DFT results

1. CdZnO2 [Cm]: GGA-PBEsol cell volume per atom 13.9 Å³/atom
2. CdCl2 [R-3m], +3% biaxial strain in the (0001) plane: PBE+D3(BJ) static dielectric constant ε_0 7.4
3. ZnCuSi2 [Pmn21], on the lattice of CoCuSi2: LDA electronic DOS in a window of about ±0.2 eV centered on the Fermi energy 0.327 states/eV per atom
4. CsLuC2O6 [C2/c], at 10 GPa: PBE+D3(BJ) theoretical min. direct gap 4.630 eV
5. Ta3Ag3Sn2 [P4mm]: GGA-PBE theoretical band gap E_g 0.00 eV
6. TiCuAl4 [Amm2], +1% biaxial strain in the (001) plane, other dimensions held: GGA-PBE electronic DOS in a window of about ±0.2 eV centered on the Fermi energy 0.338 states/eV per atom, E_strain 2.021 meV/atom, average in-plane normal stress (+ tensile, − compressive) 2.370 GPa
7. rock-salt CsF [Fm-3m], +3% biaxial strain in the (001) plane: GGA-PBEsol static dielectric constant ε_0 13.0 [experiment: unstrained CsF (Fm-3m): static permittivity = 7.27 (4.2 K)]
8. Zr4AlN3 [P63/mmc], at 7.5 GPa: GGA-PBEsol a-axis lattice constant 3.180 Å, unit-cell parameter c 24.55 Å, mass density 6.703 g/cm^3, average nearest-neighbor distance 2.320 Å, shortest Zr nearest-neighbour distance 2.225 Å, d_max from Zr to its first coordination shell 2.275 Å
9. YbSnWO6 [P4mm]: PET-OMat-S (machine-learned potential) (remark: without LO-TO splitting) highest phonon wavenumber at q = 0 (without LO–TO splitting) 843 1/cm
10. Co3Cu4 [R-3m], +3% biaxial strain in the (0001) plane: GGA-PBEsol net magnetic moment μ 0.67 Bohr magnetons per atom
11. beta-Fe2PO5, -1% biaxial strain in the (001) plane: GGA-PBEsol a-axis lattice constant 5.281 Å, unit-cell parameter c 12.59 Å, mass density 4.211 g/cm^3, average nearest-neighbor distance 1.724 Å, shortest P nearest-neighbour distance 1.535 Å, d_max from P to its first coordination shell 1.535 Å [experiment: unstrained Fe2PO5 (α, Pnma): density = 4.039 g/cm³ (single crystal); unstrained Fe2PO5 (β, I41/amd): a = 5.336, c = 12.457 Å]
12. KNaPt4Se3S3 [Cm], +0.8% biaxial strain in the (001) plane: GGA-PBE cell volume per atom 24.4 Å³/atom
13. rock-salt GaN: GGA-PBEsol static dielectric constant ε_0 56.5 [experiment: GaN (hexagonal, P63mc): static permittivity = 9 (298 K)]
14. Au3CuSn4 [P2/m], +3% uniaxial strain along [001]: r²SCAN a-axis lattice constant 5.442 Å, unit-cell edge length b 4.228 Å, unit-cell parameter c 7.664 Å, mass density 10.63 g/cm^3, average nearest-neighbor distance 2.743 Å, shortest Au nearest-neighbour distance 2.721 Å
15. W2ReS6O3 [Cmmm]: LDA electronic DOS in a window of about ±0.4 eV centered on the Fermi energy 0.375 states/eV per atom
16. ZrMo2O8 [P-3m1], -1.5% biaxial strain in the (0001) plane: HSE06@PBE theoretical min. direct gap 4.976 eV